DFT results

1. Na2Cl3 [R-3c]: LDA average volume per atom 21.6 Å3/atom
2. anatase hafnium oxide: MS2 average volume per atom 14.0 Å3/atom [experiment: HfO2 (P21/c): volume 11.53 Å³/atom (diffraction)]